Computed values

compound  symmetry  functional  remark  volume [Å³ per atom]  observed
Ti$_5$HfSi$_4$  P4/m, No. 83  DFT (PBEsol)  -  15.3  -
AlFeMn  P4/nmm, No. 129  DFT (r2SCAN)  doubtful  13.3  -
CrMo  Pm-3m, No. 221  MACE-MPA-0 (machine-learned potential)  -  13.7  -
Au$_3$LaAs$_2$  P-1, No. 2  DFT (PBEsol)  -  20.8  -
Cs2ScAgF6  Fm-3m  BEEF-vdW  -  20.0  -
CoPt3Al4  Im-3m  DFT (PBEsol)  -  13.7  -
ZrHfSi$_2$C$_4$  P3m1, No. 156  DFT (PBEsol)  -  13.1  -
GaEr$_3$O  Pm-3m, No. 221  PET-OMat-S (machine-learned potential)  -  20.1  -
GaMn$_3$Hf$_3$Sb$_2$  P-62m, No. 189  DFT (PBEsol)  -  18.2  -
SnY$_4$SiS$_2$  I-4m2, No. 119  r2SCAN+D3(BJ)  -  24.3  -
Hf$_2$PbBaO$_6$  Imm2, No. 44  SevenNet-l3i5 (machine-learned potential)  -  14.7  -
alpha-PbO$_2$  -  DFT (PBEsol)  -  13.7  volume 13.49 Å³/atom (diffraction)
Sr2Pd2Au2As2BiSb  Imma  DFT (PBEsol)  -  22.9  -
InScYN$_3$  P4/nmm, No. 129  PET-MAD-S 1.6 (machine-learned potential)  -  13.0  -
Bi$_2$HgHf$_6$  P-62m, No. 189  r2SCAN+rVV10  -  22.3  -
WVAs$_8$  C2, No. 5  DFT (r2SCAN)  -  19.6  -
BiGaBa  P3m1, No. 156  DFT (r2SCAN)  -  34.0  -
BaTeS2  P4mm  PET-MAD-S 1.6 (machine-learned potential)  -  28.6  -
Co$_2$TiP$_2$  I4/mmm, No. 139  DFT (PBEsol)  doubtful: it relaxed to a cell whose proportions differ from the given one's by over 8%  11.7  -
Li$_2$SiSe$_3$  Cmc2$_1$, No. 36  PET-OMAD-S (machine-learned potential)  -  22.6  -
4H hexagonal Ag  -  PET-MAD-S 1.6 (machine-learned potential)  -  17.5  volume 18.04 Å³/atom (diffraction)
Mg4Rh2Ag3  P-3m1  DFT (PBEsol)  -  16.0  -
Ti2Cr2AlGa11  Fmm2  DFT (PBEsol)  -  14.8  -
CrLaCl$_5$F  I4mm, No. 107  DFT (r2SCAN)  -  30.3  -
PtTiZrHfS$_8$  P2/m, No. 10  rev-vdW-DF2  -  20.6  -
RhYSb  F-43m, No. 216  PET-OMat-S (machine-learned potential)  -  23.4  -
AgNiTi  I4mm, No. 107  DFT (PBEsol)  -  14.2  -
Sr5Ca  P-62m  HISS  -  56.1  -
GaCu$_2$BSe$_2$S$_2$  Ama2, No. 40  DFT (r2SCAN)  -  17.8  -
Ag4Cu  Cmcm  PET-MAD-S 1.6 (machine-learned potential)  -  16.3  -
GaCu$_2$BS$_4$  C2, No. 5  DFT (r2SCAN)  -  16.3  -
Sr$_2$SbAsO$_6$  C2/m, No. 12  hybrid DFT (HSE06)  -  13.2  -